Within WC, the (110) surface of LaPtGe [I41md] (7.6 Å film) is found to have a calculated band gap E_g of 0.00 eV. When bulk LaPtGe (I41md) is measured, the band gap is 0 eV (a metal, no gap). Within DFT (LDA), the (0001) layered hexagonal AlN surface (10.5 Å thick film) is found to have a calculated lowest direct bandgap of 3.510 eV. As measured, AlN (F-43m) has a smallest direct gap of 5.93 eV (film, spectroscopic ellipsometry).